Simulation summary

At the GGA-PBEsol level, ScInN2 (P4/mmm) shows a volume per atom of 11.9 A^3/atom.
At the PET-OMat-S (machine-learned potential) level, anti-CdCl2-type Cs2O (R-3m) (at 0.5 GPa) shows a volume per atom of 34.7 A^3/atom. In experiments on Cs2O (R-3m) at ambient pressure, the volume is 33.10 Å³/atom (diffraction).
According to MEAM (force field), NiMn (P4/mmm) (+0.75% axial strain in the [001] direction) has a volume per atom of 11.7 A^3/atom. In experiments on unstrained NiMn (P4/mmm), the volume is 11.89 Å³/atom (diffraction).
According to GFN1-xTB (tight binding), W7Re (P-4m2) has a volume per atom of 17.5 A^3/atom.
According to GGA-PBE, Hg3ZnS2Se2 (I4/mmm) has a volume per atom of 22.1 A^3/atom.
At the PET-OMat-S+D3(BJ) (machine-learned potential) level, MgZnSiGeO6 (R3) (-3% (0001) biaxial strain) shows a volume per atom of 9.1 A^3/atom.
According to SevenNet-0 (machine-learned potential), MgAg2SiS4 (I-4) (+1.5% (001) biaxial strain) has a volume per atom of 22.4 A^3/atom.
According to GGA-PBEsol, MgCu2-type SrAl2 has a volume per atom of 23.0 A^3/atom.
According to GGA-PBEsol, Al4HfZrC5 (R3m) has a volume per atom of 11.8 A^3/atom.
At the MACE-MPA-0 (machine-learned potential) level, AlGa (P4/mmm) (pressurized to 4 GPa) shows a volume per atom of 16.4 A^3/atom.
At the GGA-PBEsol level, Ti8Si5Ge3 (Pm) shows a volume per atom of 15.3 A^3/atom.
At the LDA level, rhombohedral AgBiSe2 (+3.6% axial strain in the [11-20] direction) shows a volume per atom of 23.5 A^3/atom. Experiment gives unstrained AgBiSe2 (R-3m) a volume of 24.77 Å³/atom (diffraction).